First-principles data

Formula; Symmetry; Theory; Volume [Å³/atom]; experiment
SiC (carborundum); No. 156; DFT-HSE06; 10.3; SiC (24-layer polytype, R3m): volume 10.37 Å³/atom (diffraction)